Simulation summary

Compound & Symmetry & Case & measured & Method & Remark & Result \\
\hline
In6GaB3P4As6 & C2 & - & - & DFT-r2SCAN & doubtful: the gap is so narrow that the bands may be inverted & electron effective mass m* 0.14 m_0 \\
tetragonal V$_{4}$Co$_{5}$Sb$_{5}$ & I$\bar{4}$, No. 82 & Hf$_\text{V}$, on 1 of 8 sublattice sites & - & DFT-HSE06 & - & theoretical maximum gap around the Fermi energy 1.211 eV; theoretical energy separation between the highest filled and lowest empty states 0.000 eV \\
(111)-oriented cubic Pd surface & Fm$\bar{3}$m, No. 225 & 8.9 Å thick film & - & r2SCAN+rVV10 & - & N(E) within ~0.2 eV of E$_{F}$ 2.289 states/eV per atom \\
ScNb2Si2 & P4/mbm & (100) surface, 17.1 Å film & - & DFT-PBEsol & - & N(E) within ~0.2 eV of E$_{F}$ 0.695 states/eV per atom \\
cubic YCu$_{3}$O$_{4}$ & Pm$\bar{3}$n, No. 223 & neutral V$_\text{Y}$, 32 atoms per supercell & - & DFT-r2SCAN & - & N(E) within ~0.4 eV of E$_{F}$ 0.444 states/eV per atom \\
CaBi$_{2}$S$_{4}$ & - & two-dimensional (2D) nanosheet & - & DFT (LDA) & - & theoretical maximum gap around the Fermi energy 1.420 eV; theoretical energy separation between the highest filled and lowest empty states 1.420 eV \\
rhombohedral HfZr$_{2}$Ti$_{4}$N$_{7}$ & R3m, No. 160 & - & - & PET-MAD-S 1.6 (machine-learned potential) & - & VRH shear modulus G 145.2 GPa; Hill-averaged Young's modulus 360.2 GPa; C11 405.1 GPa; C12 119.6 GPa; C13 159.9 GPa; C33 393.1 GPa \\
trigonal InSbSSe$_{2}$ & P3m1, No. 156 & two-dimensional (2D) nanosheet, 2L & - & HLE17 & doubtful & IP 6.26 eV \\
CaMg2Rh & Pnma & neutral Ca vacancy, 32-atom cell & - & r2SCAN+SOC & - & N(E) within ~0.4 eV of E$_{F}$ 0.441 states/eV per atom \\
NiAs-type AlAs & - & Cd$_\text{Al}$, on 1 of 24 sublattice sites & - & AM05 & doubtful: it includes the strain energy of another functional's geometry & substitutional energy 1.08 eV \\
tetragonal TaSi$_{2}$C$_{3}$ & I$\bar{4}$m2, No. 119 & - & - & DFT-r2SCAN & - & heat of formation -0.01 eV per atom \\
tetragonal Mn$_{2}$Ge & I4/mmm, No. 139 & Fe$_\text{Mn}$ (12-fold site), 5% Fe doping & - & DFT (LDA) & - & N(E) within ~0.4 eV of E$_{F}$ 1.061 states/eV per atom; spin polarisation in the vicinity of the Fermi level 10.56 %; M$_{tot}$ per cell 36.94 μB; largest local magnetic moment (spin contribution) 2.241 μB \\
(11$\bar{2}$0)-oriented trigonal CoAuIn$_{3}$ surface & P3m1, No. 156 & 9.0 Å thick film & - & HISS & doubtful: it includes the strain energy of another functional's geometry & surface energy per unit area 0.99 J m⁻² \\
CuCoS$_{2}$ & - & (11$\bar{2}$0) surface slab, approximately 12 Å thick, indexed in the ordered unit cell, with Ni on the outermost Co sites & - & DFT (LDA) & - & N(E) within ~0.2 eV of E$_{F}$ 0.279 states/eV per atom \\
(010)-oriented monoclinic Sn$_{2}$BiSbTe$_{5}$ surface & Cm, No. 8 & 9.3 Å thick film & - & rSCAN & doubtful: it includes the strain energy of another functional's geometry & surface energy per unit area 0.22 J m⁻² \\
Pb4Se3Te & Fmmm & - & - & PET-OMat-S (machine-learned potential) & - & mean atomic volume 31.4 Å³/atom \\
(010)-oriented monoclinic CuHgO$_{2}$ surface & C2/m, No. 12 & 7.5 Å thick film & - & DFT-HSE06 & doubtful & theoretical bandgap 0.44 eV \\
cubic ZnS & - & - & band gap 3.54 eV (β, 300 K) & HISS & - & theoretical maximum gap around the Fermi energy 3.822 eV; theoretical energy separation between the highest filled and lowest empty states 3.822 eV \\
RhTeCl & - & two-dimensional (2D) nanosheet & - & HISS & - & IP 6.88 eV \\
cubic YPtAuIn & F$\bar{4}$3m, No. 216 & - & - & DFT-r2SCAN & - & unit-cell edge length a 6.860 Å \\
trigonal K$_{2}$GeF$_{6}$ & - & - & volume 14.13 Å³/atom (diffraction) & r2SCAN+D3(BJ) & - & mean atomic volume 13.7 Å³/atom \\
(100)-oriented orthorhombic BaZn$_{2}$Al$_{5}$ surface & Immm, No. 71 & 6.3 Å thick film & - & DFT-r2SCAN & - & workfunction 3.80 eV \\
cinnabar-type HgSe & P3221 & Sn substituting for Hg, 1 in 12 & undoped HgSe (F-43m): band gap 0.0 eV (zero-gap material) & GW (G₀W₀@r2SCAN) & - & theoretical maximum gap around the Fermi energy 0.835 eV; theoretical energy separation between the highest filled and lowest empty states 0.835 eV \\
(110)-oriented cubic LiNbOsSn surface & F$\bar{4}$3m, No. 216 & 8.9 Å thick film & - & DFT-HSE06 & - & workfunction 3.93 eV \\